r2SCAN+D3(BJ) gives S [Cmcm] a volume of 23.7 Å3/atom. Measurements on S (Fddd) find a volume of 25.76 Å³/atom (298 K, diffraction). vdW-DF3-opt1 predicts that C5 Mo2 Si3 [R3m] (under uniaxial strain of -1.5% in the [0001] direction) has a volume of 11.3 Å3/atom. PET-OMat-S (machine-learned potential) predicts that Al1 Si1 Sr1 [P4/nmm] (remark: doubtful: it relaxed to a cell whose proportions differ from the given one's by over 8%) has a volume of 23.7 Å3/atom. DFT (PBEsol) predicts that Al1 Au1 Ti1 [F-43m] has a volume of 18.3 Å3/atom. WC predicts that Ni2 Si2 Ta1 [I4/mmm] has a volume of 12.7 Å3/atom. GFN1-xTB (tight binding) predicts that InGa2BP4 [R3m] has a volume of 20.6 Å3/atom. SevenNet-l3i5 (machine-learned potential) predicts that tetragonal CaWO₄ has a volume of 13.6 Å3/atom. In experiments on it, the volume is 13.04 Å³/atom (298 K, diffraction). optPBE-vdW gives α-V2O5 [Pmmn] a volume of 13.2 Å3/atom. In experiments on it, the volume is 12.65 Å³/atom (diffraction). DFT (r2SCAN) gives Cr1 Ru3 [Pm-3m] (remark: doubtful: the cells may be in different spin or electronic states, so their differences needn't come from the stated change) a volume of 13.1 Å3/atom. MS-B86bl predicts that CdHg2ZnTe4 [P-4m2] has a volume of 33.7 Å3/atom. PET-OMat-S (machine-learned potential) gives AlCo2Ni [P4/mmm] a volume of 11.4 Å3/atom. HISS gives Co2 Nb1 Ni2 Rh1 [Imm2] (remark: doubtful) a volume of 12.8 Å3/atom. BEEF-vdW predicts that C1 Hf2 Zr2 [P4/mmm] has a volume of 19.4 Å3/atom. DFT-LDA predicts that Ga1 I2 In1 Se2 [Cm] has a volume of 31.1 Å3/atom. SCAN+rVV10 gives Al2 As3 In2 P1 [Cm] a volume of 24.5 Å3/atom. optB88-vdW predicts that Pb1 S2 [Pnnm] has a volume of 29.3 Å3/atom.